Computed values

γ-silicon nitride [Fd-3m] by AM05 => atomic volume 8.3 Å³/atom; vs measured: Si3N4 (P63/m): volume 10.39 Å³/atom (200 K, diffraction)
Cd8S2Se3Te3 [Pm] by PET-MAD-S 1.6 (machine-learned potential) => atomic volume 30.2 Å³/atom
SrGa2In2 [Imm2], -1.6% biaxial strain in the (010) plane by SevenNet-l3i5 (machine-learned potential) => atomic volume 25.7 Å³/atom
CdSb (cadmium antimonide) [Pbca] by LAK => atomic volume 32.0 Å³/atom; vs measured: volume 28.46 Å³/atom (diffraction)
CuCdCl4 [I-4] by MACE-MPA-0 (machine-learned potential) => atomic volume 31.3 Å³/atom
zabuyelite (lithium carbonate), +1.6% biaxial strain in the (001) plane by SevenNet-0 (machine-learned potential) => atomic volume 10.4 Å³/atom; vs measured: unstrained Li2CO3 (C2/c): volume 9.73 Å³/atom (diffraction)
SnHfSSe3 [P3m1], at 4.5 GPa by PBE+D3(BJ) => atomic volume 21.9 Å³/atom
MgSnO2 [Pm] by PET-MAD-S 1.6+D3(BJ) (machine-learned potential) => atomic volume 15.8 Å³/atom
Nb2VN3 [C2/m], +3% biaxial strain in the (001) plane by PBEsol => atomic volume 10.2 Å³/atom
Ru2Co3Ni3 [P-4m2] by PBE (remark: doubtful) => atomic volume 11.8 Å³/atom
NiMg3Rb4F12 [Cmmm] by PBE+U => atomic volume 14.0 Å³/atom
PtCo2TiSi4 [Pm], -1% uniaxial strain along [100] by PET-OMat-S (machine-learned potential) => atomic volume 13.6 Å³/atom
MnCo2Fe [C2/m] by PET-OMat-S (machine-learned potential) => atomic volume 11.5 Å³/atom
MgCaLi4Si2 [R3m], +1% biaxial strain in the (0001) plane by PBEsol => atomic volume 18.0 Å³/atom
Nb2ZrMoO8 [Pmm2], +3% uniaxial strain along [010] by MACE-MPA-0 (machine-learned potential) => atomic volume 11.2 Å³/atom
PbHfO3 (lead hafnate) [I4/m], +3% biaxial strain in the (001) plane by PBEsol => atomic volume 17.4 Å³/atom; vs measured: unstrained PbHfO3 (Pbam): volume 13.97 Å³/atom (diffraction)
lanarkite (Pb2SO5) by PBEsol => atomic volume 15.5 Å³/atom; vs measured: volume 15.39 Å³/atom (diffraction)
Sc2TaNbN4 [P3m1], at 2.5 GPa by PET-MAD-S 1.6 (machine-learned potential) => atomic volume 10.7 Å³/atom
SrCaZr2O6 [P4/mmm] by SCAN => atomic volume 14.1 Å³/atom
InGa4AlN6 [P3m1] by PET-MAD-S 1.6 (machine-learned potential) => atomic volume 11.9 Å³/atom
La2FeAlO6 [P4/mmm], at 5 GPa by CHGNet 0.3.0 (machine-learned potential) => atomic volume 11.4 Å³/atom
MoW3Se8 [P-6m2], -0.5% biaxial strain in the (0001) plane by PBE+D3(BJ) => atomic volume 19.7 Å³/atom
V2ScN2Cl [P-6m2] by AM05 => atomic volume 11.9 Å³/atom
AlIn6P7 [I-4m2] by LDA => atomic volume 24.1 Å³/atom